{"compound": "KLa₂MnO₅", "space_group": "#71", "system": "spins parallel", "method": "DFT-PBEsol", "cell volume per atom [A^3/atom]": 15.0}
{"compound": "Hf₄Ti₂SiGe₃", "space_group": "#38", "system": "-1.2% uniaxial strain along [100]", "method": "DFT-r2SCAN", "cell volume per atom [A^3/atom]": 17.6}
{"compound": "Ta₂NbMo₃", "space_group": "#139", "system": "I4/mmm order with 56% unlike pairs", "method": "DFT-r2SCAN", "cell volume per atom [A^3/atom]": 16.7}
{"compound": "alpha-ditantalum carbide", "space_group": "#164", "system": "+3% biaxial strain in the (11-20) plane", "method": "DFT-PBEsol", "cell volume per atom [A^3/atom]": 14.2, "lab value": "unstrained Ta2C (P-3m1): volume 13.77 Å³/atom (293 K, diffraction)"}